First-principles data

r2SCAN predicts that ZrGeO4 (Cmmm) has a volume of 11 Å³/atom. When ZrGeO4 (I41/a) is measured, the volume is 10.41 Å³/atom (diffraction).
PBEsol predicts that LiNbO3-type MgSiO3 has a volume of 8 Å³/atom. In experiments on MgSiO3 (Pbca), the volume is 10.40 Å³/atom (diffraction).